{"formula": "MgCu₂SiS₂Se₂", "sg": "Fmm2, No. 42", "xc": "B3PW91", "theoretical electronic band gap [eV]": 2.75}
{"formula": "KSnO₃", "sg": "P4mm, No. 99", "xc": "r2SCAN meta-GGA", "theoretical electronic band gap [eV]": 0.00}
{"formula": "Ba2TeO", "sg": "P4/mmm", "xc": "r²SCANh", "theoretical electronic band gap [eV]": 2.00, "lab value": "Ba2TeO (P4/nmm): band gap 2.93 eV (single crystal, optical absorption edge)"}
{"formula": "CaRhSn", "sg": "P4/nmm", "xc": "HISS", "theoretical electronic band gap [eV]": 0.00}
{"formula": "Al₂BAs₃", "sg": "I4̄m2, No. 119", "case": "at 8 GPa", "xc": "WC", "theoretical electronic band gap [eV]": 0.59}
{"formula": "Ag₃In₂GaO₆", "sg": "C2/m, No. 12", "xc": "HSE06 hybrid DFT", "theoretical electronic band gap [eV]": 1.72}
{"formula": "Cs₃RbAs₄H₄", "sg": "P1, No. 1", "case": "at 2 GPa", "xc": "DD-RSH-CAM+SOC", "theoretical electronic band gap [eV]": 1.73}
{"formula": "MgZn₃S₂Te₂", "sg": "C2, No. 5", "case": "+0.8% uniaxial strain along [100]", "xc": "evGW0@r²SCAN", "theoretical electronic band gap [eV]": 3.07}
{"formula": "NaBaScWO₆", "sg": "F4̄3m, No. 216", "xc": "DD-PBE0", "theoretical electronic band gap [eV]": 3.95}
{"formula": "BeZn3Te4", "sg": "I-42m", "case": "+2% biaxial strain in the (001) plane", "xc": "r2SCAN meta-GGA", "theoretical electronic band gap [eV]": 2.13}
{"formula": "wurtzite ZnTe", "case": "+3.38% shear strain between [0001] and [1-100]", "xc": "GW (G₀W₀@r²SCAN)", "theoretical electronic band gap [eV]": 2.48, "lab value": "ZnTe (P63mc): band gap 2.3 eV (nanostructure, micro-photoluminescence of single nanowires at room temperature)"}
{"formula": "TaAgZnIn", "sg": "P4mm", "xc": "HSE06 hybrid DFT", "theoretical electronic band gap [eV]": 0.00}
{"formula": "V₂Ru₃Zn", "sg": "P4/mmm, No. 123", "xc": "HSE06 hybrid DFT", "theoretical electronic band gap [eV]": 0.00}
{"formula": "ScHfIrAg", "sg": "F4̄3m, No. 216", "xc": "HSE06 hybrid DFT", "theoretical electronic band gap [eV]": 0.00}
{"formula": "WRuAl₂", "sg": "Amm2, No. 38", "xc": "HSE06 hybrid DFT", "theoretical electronic band gap [eV]": 0.00}
{"formula": "HfSSe", "sg": "P3m1, No. 156", "case": "on the lattice of MoSSe", "xc": "rVV10", "theoretical electronic band gap [eV]": 0.00}